Computed values

vdW-DF predicts that AuH (P63mc) (remark: doubtful) has an electronic DOS in a window of about ±0.2 eV centered on the Fermi energy of 0.072 states/eV per atom.
r2SCAN gives Cd4SeTe3 (P4/mmm) an electronic DOS in a window of about ±0.2 eV centered on the Fermi energy of 0.329 states/eV per atom.
r2SCAN predicts that Ni3In3Sn2 (Pmm2) has an electronic DOS in a window of about ±0.2 eV centered on the Fermi energy of 0.389 states/eV per atom.
WC predicts that Cu2AlN2I (I-4m2) has an electronic DOS in a window of about ±0.2 eV centered on the Fermi energy of 0.249 states/eV per atom.
r2SCAN gives Nb4VC2N3 (P-6m2) an electronic DOS in a window of about ±0.2 eV centered on the Fermi energy of 0.495 states/eV per atom.
r2SCAN predicts that beta-Ti3Au (Pm-3n) ((001) plane strained biaxially by +1%) has an electronic DOS in a window of about ±0.2 eV centered on the Fermi energy of 0.917 states/eV per atom, a ΔE vs. the undeformed cell of 2.605 meV/atom and a mean in-plane stress (negative in compression) of 2.852 GPa.
PBEsol predicts that Ti4C3N (Pm-3m) has an electronic DOS in a window of about ±0.2 eV centered on the Fermi energy of 0.220 states/eV per atom.
PBEsol predicts that Li2InPb (Fm-3m) ((001) plane strained biaxially by +2%) (remark: doubtful: the k-mesh, or the interpolation on it, may be too coarse) has an electronic DOS in a window of about ±0.2 eV centered on the Fermi energy of 0.356 states/eV per atom and a ⟨vF⟩ of 10.81 10⁵ m/s.
PBEsol predicts that cubic CaVO3 (Pm-3m) has an electronic DOS in a window of about ±0.2 eV centered on the Fermi energy of 0.298 states/eV per atom.
PBE predicts that IrCu (P-6m2) has an electronic DOS in a window of about ±0.2 eV centered on the Fermi energy of 1.248 states/eV per atom and a ⟨vF⟩ of 2.929 10⁵ m/s.
r2SCAN predicts that NbCrN2 (P4/mmm) (-3% uniaxial strain along [100]) has an electronic DOS in a window of about ±0.2 eV centered on the Fermi energy of 0.419 states/eV per atom, a ⟨vF⟩ of 6.244 10⁵ m/s, a DOS spin polarization near EF of 9.21 % and a maximum atom-resolved spin moment of 2.800 μ_B.
r2SCAN predicts that TaMoN2 (P63/mmc) ((10-10) plane strained biaxially by -0.75%) has an electronic DOS in a window of about ±0.2 eV centered on the Fermi energy of 0.250 states/eV per atom, a ΔE vs. the undeformed cell of 3.066 meV/atom and a mean in-plane stress (negative in compression) of -6.176 GPa.
SCAN gives Ge2Ga2Te5 (P-3m1) an electronic DOS in a window of about ±0.2 eV centered on the Fermi energy of 0.353 states/eV per atom.
PBEsol gives LiZn4PBi2 (P4/mmm) (at 4.5 GPa) (remark: doubtful) an electronic DOS in a window of about ±0.2 eV centered on the Fermi energy of 0.144 states/eV per atom.
PBE+D3(BJ) gives Ga4NSb3 (P-4m2) an electronic DOS in a window of about ±0.2 eV centered on the Fermi energy of 0.216 states/eV per atom.
PBEsol predicts that Fe5Co2MnNi2 (P4/mmm) has an electronic DOS in a window of about ±0.2 eV centered on the Fermi energy of 1.233 states/eV per atom, a DOS spin polarization near EF of -43.31 % and a maximum atom-resolved spin moment of 2.682 μ_B.
LDA predicts that NbWS2Se2 (P3m1) (-2.4% biaxial strain in the (0001) plane) has an electronic DOS in a window of about ±0.2 eV centered on the Fermi energy of 0.468 states/eV per atom.
rev-vdW-DF2 gives Pb5C3Ge2 (P3m1) an electronic DOS in a window of about ±0.2 eV centered on the Fermi energy of 0.293 states/eV per atom.
r2SCAN gives NiAs-type TiTe (P63/mmc) an electronic DOS in a window of about ±0.2 eV centered on the Fermi energy of 0.589 states/eV per atom.
PBE predicts that Pb2TiReO6 (Fm-3m) (on the lattice of Ca2TiReO6) (remark: doubtful) has an electronic DOS in a window of about ±0.2 eV centered on the Fermi energy of 0.420 states/eV per atom.
PBE gives Sc6CoTe2 (P-62m) (ε_[0001] = -1%, uniaxial) an electronic DOS in a window of about ±0.2 eV centered on the Fermi energy of 1.232 states/eV per atom.
PBE gives ZrNb4C2N3 (R-3m) an electronic DOS in a window of about ±0.2 eV centered on the Fermi energy of 0.423 states/eV per atom.
PBE predicts that WSiC2 (P63mc) has an electronic DOS in a window of about ±0.2 eV centered on the Fermi energy of 0.362 states/eV per atom.
PBEsol gives RuNiAl2 (Pmn21) an electronic DOS in a window of about ±0.2 eV centered on the Fermi energy of 0.599 states/eV per atom.
PBEsol predicts that tetrataenite (NiFe) has an electronic DOS in a window of about ±0.2 eV centered on the Fermi energy of 0.642 states/eV per atom, a DOS spin polarization near EF of -45.72 % and a maximum atom-resolved spin moment of 2.627 μ_B. In experiments on NiFe (alloy, Fm-3m), the ordered moment is 2.6 μB (for Fe, neutron diffuse scattering).
PBE+D3(BJ) predicts that Pt3SSe5 (P3m1) (+3% biaxial strain in the (0001) plane) has an electronic DOS in a window of about ±0.2 eV centered on the Fermi energy of 0.225 states/eV per atom, a ΔE vs. the undeformed cell of 19.81 meV/atom and a mean in-plane stress (negative in compression) of 5.573 GPa.
PBE predicts that Ru4Co (R-3m) (+1.2% biaxial strain in the (0001) plane) has an electronic DOS in a window of about ±0.2 eV centered on the Fermi energy of 1.321 states/eV per atom, a DOS spin polarization near EF of -8.00 %, a maximum atom-resolved spin moment of 1.534 μ_B, a ΔE vs. the undeformed cell of 7.424 meV/atom and a mean in-plane stress (negative in compression) of 7.130 GPa.
LDA predicts that a free-standing 2D crystal of VNbS4 (uniaxial strain of +2% parallel to the shortest primitive vector) has an electronic DOS in a window of about ±0.2 eV centered on the Fermi energy of 0.924 states/eV per atom and a maximum atom-resolved spin moment of 0.001 μ_B.
GFN1-xTB (tight binding) gives Si7C (P-43m) (+1.6% equibiaxial strain in (111), other strain components zero) an electronic DOS in a window of about ±0.2 eV centered on the Fermi energy of 0.137 states/eV per atom, a ΔE vs. the undeformed cell of 7.305 meV/atom and a mean in-plane stress (negative in compression) of 3.748 GPa.
PBE gives Co2Pt2TiGe (P-6m2) an electronic DOS in a window of about ±0.2 eV centered on the Fermi energy of 0.752 states/eV per atom, a DOS spin polarization near EF of -13.73 % and a maximum atom-resolved spin moment of 1.219 μ_B.
PBEsol gives Au4InGa (C2) an electronic DOS in a window of about ±0.2 eV centered on the Fermi energy of 0.288 states/eV per atom.
PBE+D3(BJ) gives TaReSe3Te (P3m1) (at 3 GPa) an electronic DOS in a window of about ±0.2 eV centered on the Fermi energy of 0.818 states/eV per atom and a DOS spin polarization near EF of 8.08 %.